Computed values

rhombohedral Ag₂AuSn₄ in R3̄m, No. 166 (at 2.5 GPa) was studied in LAK, where its DOS within ~0.2 eV of EF equals 0.386 states/eV per atom.

orthorhombic Co₂PtPd in Pmmm, No. 47 was studied in PBEsol+SOC, where its DOS within ~0.2 eV of EF equals 1.169 states/eV per atom, its maximum local spin moment equals 1.822 μ_B and its magnitude of the largest atomic orbital magnetic moment equals 0.099 μ_B.

Within PET-OMat-S (machine-learned potential), In4GaSb5 in R-3m (at 1 GPa) is found to have a cell volume per atom of 27.4 Å³/atom.

Within r²SCAN, tetragonal WCo₂Ni in P4/mmm, No. 123 (+1.2% uniaxial strain along [001]) is found to have a mean lateral strain ε_lat of -0.411 %.

Within HSE06, tetragonal Fe₃GaIn₂ in P4/mmm, No. 123 is found to have a calculated bandgap of 0.00 eV.

Within HSE06, tetragonal Cs₂ScBr₅ in P4/mmm, No. 123 (on the lattice of Cs2ScCl5) is found to have a c33 of 73.32 GPa, a c44 of 8.00 GPa, a VRH Poisson's ratio of 0.298, a longitudinal wave speed cL in a polycrystal of 2.787 km/s, a transverse acoustic velocity vT in polycrystalline form of 1.495 km/s and a θD from elastic constants of 149.6 K.

Within PBEsol+SOC, UPtGa5 in P4/mmm is found to have a DOS within ~0.2 eV of EF of 0.976 states/eV per atom and a magnitude of the largest atomic orbital magnetic moment of 0.604 μ_B.

trigonal AgLaPt₂Al₂ in P3̄m1, No. 164 was studied in r²SCAN, where its enthalpy of formation equals -0.96 eV per atom.

Within HSE06+D3(BJ), 2H-VTe₂ is found to have an enthalpy of formation of -0.43 eV per atom.

Within LDA, trigonal Hg₃Mg₅S₇Se in P3m1, No. 156 (+2% biaxial strain in the (0001) plane, other dimensions held) is found to have a calculated bandgap of 0.70 eV.

Pb3ZrTi2O9 in Pm (+1.6% uniaxial strain along [001]) was studied in B3LYP, where its calculated bandgap equals 3.69 eV.

tetragonal PuGa in I4/mmm, No. 139 was studied in PBEsol+SOC, where its DOS within ~0.2 eV of EF equals 2.117 states/eV per atom, its maximum local spin moment equals 4.812 μ_B and its magnitude of the largest atomic orbital magnetic moment equals 2.015 μ_B.

Within PET-OMat-S (machine-learned potential), D019 WCo3 in P63/mmc is found to have a cell volume per atom of 11.5 Å³/atom. When it is measured, the volume is 11.69 Å³/atom (diffraction).

orthorhombic Sc₅PTe₄ in Immm, No. 71 was studied in HSE06, where its enthalpy of formation equals -1.36 eV per atom.

Within HSE06, Be2Si in Fm-3m is found to have a calculated bandgap of 0.00 eV.

Within BEEF-vdW, CuCr2SnO6 in R3 is found to have a net magnetic moment μ of 0.50 μB/atom.